## L12 Pt$_3$Ga
r2SCAN results
remark: without LO-TO splitting
ω$_{max}$(Γ): 194 cm-1

## NiSnF$_6$ (space group R-3)
HSE06 results
remark: without LO-TO splitting
ω$_{max}$(Γ): 635 cm-1

## GaAl$_4$As$_4$P (space group I-4m2)
r2SCAN results
remark: without LO-TO splitting
ω$_{max}$(Γ): 438 cm-1

## HgZn$_3$OTe$_3$ (space group R3m)
PBEsol results
remark: without LO-TO splitting
ω$_{max}$(Γ): 513 cm-1

## BaPdCdGa (space group R3m), +1% uniaxial strain along [0001]
r2SCAN results
remark: without LO-TO splitting
ω$_{max}$(Γ): 168 cm-1

## Nb$_4$Cr (space group R-3m)
HSE06 results
remark: without LO-TO splitting
ω$_{max}$(Γ): 242 cm-1

## YScIn2N4 (space group P4mm), -1% biaxial strain in the (001) plane
HSE06 results
remark: without LO-TO splitting
ω$_{max}$(Γ): 625 cm-1

## BaSrMo$_2$O$_8$ (space group Pm), -1.6% (100) biaxial strain
PET-OMAD-S (machine-learned potential) results
remark: without LO-TO splitting
ω$_{max}$(Γ): 902 cm-1
lab value: unstrained BaSrMo2O8 (alloy, I41/a): highest zone-centre phonon 892 cm⁻¹ (FT-Raman)

## Hf$_6$ZnAg$_5$ (space group Cmm2)
r2SCAN results
remark: without LO-TO splitting
ω$_{max}$(Γ): 168 cm-1

## GaAlN$_2$ (space group R3m), -1% (0001) biaxial strain
r2SCAN results
remark: without LO-TO splitting
ω$_{max}$(Γ): 736 cm-1

## ZrV5O3 (space group P31m)
r2SCAN results
remark: without LO-TO splitting
ω$_{max}$(Γ): 562 cm-1

## LaPd$_4$Zn (space group Cmmm)
MACE-MPA-0 (machine-learned potential) results
remark: without LO-TO splitting
ω$_{max}$(Γ): 220 cm-1

## CaLa$_2$Te$_3$ (space group P-3m1), [0001], [1-100] shear strain component = +1.8%
PBEsol results
remark: without LO-TO splitting
ω$_{max}$(Γ): 181 cm-1

## Rh$_{10}$SnPb (space group C2/m), +2% axial strain in the [100] direction
r2SCAN results
remark: without LO-TO splitting
ω$_{max}$(Γ): 219 cm-1

## Mg$_3$TiRh$_4$ (space group P4/mmm)
MACE-MPA-0 (machine-learned potential) results
remark: without LO-TO splitting
ω$_{max}$(Γ): 329 cm-1

## GaSiSb (space group P-3m1)
HSE06 results
remark: without LO-TO splitting
ω$_{max}$(Γ): 426 cm-1

## Pt2AgCu (space group P4mm)
PBEsol results
remark: without LO-TO splitting
ω$_{max}$(Γ): 224 cm-1

## MoTi (space group Pm-3m)
HSE06 results
remark: without LO-TO splitting
ω$_{max}$(Γ): 247 cm-1

## GaAl3N2As2 (space group P3m1)
PET-OMAD-S (machine-learned potential) results
remark: without LO-TO splitting
ω$_{max}$(Γ): 650 cm-1

## BeZn$_4$Se$_3$Te$_2$ (space group Imm2)
PBEsol results
remark: without LO-TO splitting
ω$_{max}$(Γ): 481 cm-1

## Nb$_4$W$_5$ (space group P-3m1)
PBEsol results
remark: without LO-TO splitting
ω$_{max}$(Γ): 245 cm-1

## Ag6TeO6 (space group R-3)
MACE-MPA-0 (machine-learned potential) results
remark: without LO-TO splitting
ω$_{max}$(Γ): 542 cm-1

## Ga$_4$NAs$_2$Sb (space group I-42m), under an applied pressure of 1 GPa
MACE-MPA-0 (machine-learned potential) results
remark: without LO-TO splitting
ω$_{max}$(Γ): 348 cm-1

## CaMgSi (space group P63mc)
PET-OMAD-S (machine-learned potential) results
remark: without LO-TO splitting
ω$_{max}$(Γ): 319 cm-1